Calculated properties

α-silver aluminium oxide (11-20) surface, 5.8 Å thin film
functional: HSE06@PBE
EA: 3.67 eV

ordered PbS0.5Se0.5 [R-3m], neutral vacant lead site, periodic cell with 28 atoms
functional: HSE
calculated widest gap in the density of states around EF: 1.008 eV
calculated HOMO-LUMO energy gap ΔEHL: 0.000 eV
measured: undoped PbS0.5Se0.5 (alloy, Fm-3m): band gap = 0.33 eV (300 K)